Q: What does r²SCAN give for PbPt$_2$Sb (Pmmn)?
A: The net magnetic moment is 0.0 μB per atom.

Task: estimate the HSE06 result for Be$_{15}$CaSe$_{16}$ (P$\bar{3}$m1).
Answer: net magnetic moment 0.0 μB per atom

Q: What does r2SCAN+U give for Cu$_4$BaNaKO$_8$ (Amm2)?
A: The net magnetic moment is 0.0 μB per atom.

Q: What does LDA give for AlAu (P2$_1$/m)?
A: The net magnetic moment is 0.0 μB per atom.

Task: estimate the LDA result for Pd$_6$Ac$_2$Si (Pmmn).
Answer: net magnetic moment 0.0 μB per atom

Q: What does r²SCAN give for Sr4CoNi3B4N4 (P-42m)?
A: The net magnetic moment is 0.0 μB per atom.

Task: estimate the r²SCAN result for AgMgAcAs$_2$ (P3m1).
Answer: net magnetic moment 0.0 μB per atom

Task: estimate the PBEsol result for AuTa$_3$C$_2$ (P$\bar{3}$m1).
Answer: net magnetic moment 0.0 μB per atom

Task: estimate the r²SCAN result for GaNiFe$_2$ (F$\bar{4}$3m).
Answer: net magnetic moment 1.3 μB per atom
Experiment gives GaNiFe2 (F-43m) a saturation moment per atom of 1.222 μB (inverse Heusler, Hg2CuTi type, SQUID magnetometry).

Task: estimate the r2SCAN+U+rVV10 result for Cu6Al7GeO15(OH) (Pm).
Answer: net magnetic moment 0.0 μB per atom

Task: estimate the r²SCAN result for CoMn$_3$As$_3$ (Pnma).
Answer: net magnetic moment 1.7 μB per atom

Q: What does r²SCAN give for Ir$_5$Ge$_3$ (R$\bar{3}$m)?
A: The net magnetic moment is 0.0 μB per atom.

Task: estimate the r²SCAN result for ordered Hf$_{0.2}$Ti$_{0.8}$N (C2/m).
Answer: net magnetic moment 0.0 μB per atom

Task: estimate the r2SCAN+rVV10 result for InBrF$_2$ (Cc).
Answer: net magnetic moment 0.0 μB per atom

Task: estimate the r²SCAN result for CoFe$_2$As (F$\bar{4}$3m).
Answer: net magnetic moment 1.5 μB per atom

Task: estimate the r²SCAN result for In$_3$Y$_7$N$_2$ (Cmmm).
Answer: net magnetic moment 0.0 μB per atom

Q: What does r2SCAN+rVV10 give for MgCa$_2$TeSe$_2$ (Immm)?
A: The net magnetic moment is 0.0 μB per atom.

Q: What does r2SCAN+U give for Y$_6$GeV$_5$O$_{24}$ (P$\bar{1}$) (remark: the magnetic order is undecided)?
A: The net magnetic moment is 0.0 μB per atom.

Q: What does HSEsol give for YInNHS2 (R-3m)?
A: The net magnetic moment is 0.0 μB per atom.

Task: estimate the r2SCAN+U result for alpha-V2O5 (Pmmn).
Answer: net magnetic moment 0.0 μB per atom

Task: estimate the r²SCAN result for CuPt$_2$B$_2$ (P$\bar{3}$m1).
Answer: net magnetic moment 0.0 μB per atom

Q: What does r²SCAN give for Ta9W6TlIn2 (Cmcm)?
A: The net magnetic moment is 0.0 μB per atom.

Q: What does r²SCAN give for NaSrTiTaN4 (P4/nmm)?
A: The net magnetic moment is 0.0 μB per atom.

Q: What does r²SCAN give for Na4Cu2SbP (Amm2)?
A: The net magnetic moment is 0.0 μB per atom.